{"formula": "MnSbS₂Br", "sg": "C2/m", "case": "(001) biaxial strain, ε = -2%", "xc": "r²SCAN", "max. atomic spin moment m_s [Bohr magnetons]": 4.476, "energy relative to the unstrained structure [meV per atom]": 5.492, "half-trace of the in-plane stress tensor (compression negative) [GPa]": -1.905}
{"formula": "NiLaO₆Br", "sg": "P312", "xc": "LDA+U", "remark": "not the ground state", "max. atomic spin moment m_s [Bohr magnetons]": 1.744}
{"formula": "SrMnSb2", "sg": "P4/nmm", "case": "-0.75% biaxial strain in the (001) plane", "xc": "TPSS", "max. atomic spin moment m_s [Bohr magnetons]": 3.801, "measured": "unstrained SrMnSb2 (orthorhombic Pnma): ordered moment = 4 μB (single crystal, for Mn, 80 K, single-crystal neutron diffraction)"}
{"formula": "PtSn₂VSe₈", "sg": "P3m1", "xc": "HSEsol", "max. atomic spin moment m_s [Bohr magnetons]": 1.567}
{"formula": "LaMn2SiN", "sg": "Cmcm", "xc": "PBEsol", "max. atomic spin moment m_s [Bohr magnetons]": 1.969}
{"formula": "VIn2AlO6", "sg": "R3", "xc": "r²SCAN-L", "max. atomic spin moment m_s [Bohr magnetons]": 1.815}
{"formula": "CuS2O7", "sg": "P-1", "case": "at 9 GPa", "xc": "LDA+U", "max. atomic spin moment m_s [Bohr magnetons]": 0.721}
{"formula": "NbTaMn₄O₉", "sg": "P3c1", "xc": "r²SCAN", "max. atomic spin moment m_s [Bohr magnetons]": 4.515}